First-principles data

Within PET-OMAD-S (machine-learned potential), Sn3Ge7Pb2 (space group Cm) is found to have a volume of 29 Å³ per atom.
ordered CdSe0.5Te0.5 (space group P-4m2) was studied in PBEsol+D3(BJ), where its volume equals 30 Å³ per atom.
W3Se4STe (space group Cm) (at 1 GPa) was studied in LDA, where its volume equals 20 Å³ per atom.
Within r2SCAN, A15 Mo3Al (space group Pm-3n) (+2.25% biaxial strain in the (111) plane) is found to have a volume of 16 Å³ per atom.
Within PBEsol, ordered Sn0.375Ge0.625S (space group Cm) (Cm order with 38% unlike pairs) is found to have a volume of 21 Å³ per atom.
Within r2SCAN+D3(BJ), C6Br6 (space group P21/c) is found to have a volume of 22 Å³ per atom.
Within PET-MAD-S 1.6 (machine-learned potential), ordered Ge0.25Si0.75O2 (space group Cmmm) is found to have a volume of 8 Å³ per atom.
octafluoronaphthalene (C10F8) was studied in PET-MAD-S 1.6+D3(BJ) (machine-learned potential), where its volume equals 12 Å³ per atom. In the lab, it shows a volume of 11.76 Å³/atom (100 K, diffraction).